LiSbO3 (R-3): calculated and measured properties

### Lattice constant c
| source | value | notes |
|---|---|---|
| r²SCAN | 14.44 Å | calculated |
| GGA-PBE | 14.78 Å | calculated |
| GGA-PBEsol | 14.45 Å | calculated |
| expt. | 14.57 Å | powder |